* cubic In8Bi7P (space group F-43m): DFT-PBEsol average volume per atom 36.2 Å3/atom
* orthorhombic HfTaNb2C4 (space group Cmmm): SevenNet-l3i5 (machine-learned potential) average volume per atom 11.6 Å3/atom
* monoclinic ordered Mo0.75W0.25S0.25Se1.75 (space group Pm): GFN1-xTB (tight binding) (remark: doubtful: it relaxed to a cell whose proportions differ from the given one's by over 8%) average volume per atom 19.4 Å3/atom
* orthorhombic ordered In0.5Al0.5N (space group Pmn21): DFT-r2SCAN average volume per atom 12.7 Å3/atom
* tetragonal CaInPd2 (space group P4/mmm): HSE12 average volume per atom 19.1 Å3/atom
* trigonal HgBiAs (space group P3m1): r²SCAN+SOC average volume per atom 27.9 Å3/atom
* trigonal ordered AlTlS0.5Se1.5 (space group P3m1), under biaxial strain of -3% in the (0001) plane: DFT-PBEsol average volume per atom 21.5 Å3/atom
* tetragonal LaMo2Ge2C (space group P4/mmm): DFT-HSE06 average volume per atom 16.8 Å3/atom
* Ir2Hg5 (space group C2/m): DFT-r2SCAN average volume per atom 22.3 Å3/atom
* rhombohedral Ca2CuZn3 (space group R-3m): TPSS average volume per atom 18.8 Å3/atom
* tetragonal BaPd2P4 (space group I4/mmm): DFT-HSE06 average volume per atom 19.8 Å3/atom
* trigonal Co2Al3 (space group P-3m1): HISS average volume per atom 12.9 Å3/atom
* Ti5VNiPd (space group Pmm2), +4.5% biaxial strain in the (100) plane: optB88-vdW average volume per atom 15.8 Å3/atom
* orthorhombic Ba4AsBr2Cl3 (space group Imm2): DFT-PBEsol average volume per atom 36.7 Å3/atom
* tetragonal TaVIr6Al4 (space group I4/mmm): DFT (LDA) average volume per atom 13.5 Å3/atom
* tetragonal La3LuCo4Si4 (space group I4mm): DFT-r2SCAN average volume per atom 19.6 Å3/atom
* Ba2SrAs2 (space group P-3m1): PET-OMAD-S (machine-learned potential) average volume per atom 35.1 Å3/atom
* In2O3 (space group P63/mmc): BLYP average volume per atom 14.7 Å3/atom; vs experiment: In2O3 (R-3c): volume = 12.61 Å³/atom (diffraction)
* CaZnVO4 (space group Imma): r²SCAN+D3(BJ)-ATM average volume per atom 12.0 Å3/atom
* rhombohedral InB4NAs4 (space group R3m), under biaxial strain of +1.2% in the (10-10) plane: DFT-HSE06 average volume per atom 14.4 Å3/atom
* MoPt2-type WPt2, under biaxial strain of +3% in the (001) plane: DFT-HSE06 average volume per atom 15.7 Å3/atom
* orthorhombic Cs4Au3Ag (space group Pmm2): DFT-HSE06 average volume per atom 43.3 Å3/atom
* trigonal YGaN2 (space group P3m1): PET-OMat-S (machine-learned potential) average volume per atom 15.2 Å3/atom
* AgAl (space group Cmme): DFT-HSE06 average volume per atom 16.8 Å3/atom; vs experiment: AgAl (R-3m): volume = 17.18 Å³/atom (diffraction)